Calculated properties

Compound; Symmetry; Case; Functional; Remark; Result; lab value
TiMoN2; P-3m1; -; vdW-DF2; -; calculated electronic band gap 0.0 eV; -
wurtzite GaP; P6₃mc, No. 186; -1.6% [0001] uniaxial strain; GFN1-xTB (tight binding); -; mean atomic volume 22 Å^3/atom; unstrained GaP (F-43m): volume = 20.24 Å³/atom (diffraction)
In₄Se₃; Pnnm, No. 58; biaxially strained by +1.2% in the (001) plane; HSE03; doubtful: the step to a band edge, which was taken from another method's bands, may not hold here; calculated smallest valence-to-conduction band gap at the same k-point 0.271 eV; unstrained In4Se3 (Pnnm): band gap = 0.65 eV
Ba; Im3̄m, No. 229; -; r2SCAN; -; bulk modulus B_0 8 GPa; bulk modulus = 9.8 GPa (298 K, compressibility)
BaCd₃S₄; Pm3̄m, No. 221; -; PBE; -; "Hill shear modulus 22.31 GPa; VRH Young's modulus 58.86 GPa; c11 86.51 GPa; c12 38.25 GPa; c44 21.17 GPa"; -
AuAg₂In; P3m1, No. 156; biaxially strained by +1.2% in the (112̄0) plane; PBE; -; strain along the (112̄0) plane normal -2.127 %; -
HfVTi₂O₈; Cmm2, No. 35; biaxially strained by +1% in the (100) plane; HSEsol; -; largest single-site spin moment (m_max) 0.978 μ_B; -
Pt2Si3; P63/mmc; +0.8% biaxial strain in the (0001) plane; MACE-MPA-0 (machine-learned potential); -; "E_strain 1.726 meV atom⁻¹; mean in-plane stress σ_∥ (positive = tensile) 2.141 GPa"; -
Mo₂N; R3̄m, No. 166; shear strain of +3.38% between the [0001] and [11̄00] directions; r2SCAN; -; calculated electronic band gap 0.0 eV; unstrained Mo2N (phase not stated): band gap = 0 eV (a metal, no gap)
HfTaC₂; P4/mmm, No. 123; -; PBEsol; -; formation enthalpy -0.9 eV per atom; -
ZrSiC₂; P6₃mc, No. 186; -; r2SCAN; -; m_h* (harmonic average over directions) 0.713 mₑ; -
ZrNbN₂; Pmm2, No. 25; same cell size and shape as TaNbN₂; PBEsol; -; "⟨d_NN⟩ 2.193 Å; ⟨d⟩ from the Zr site to its 6 NNs 2.242 Å"; -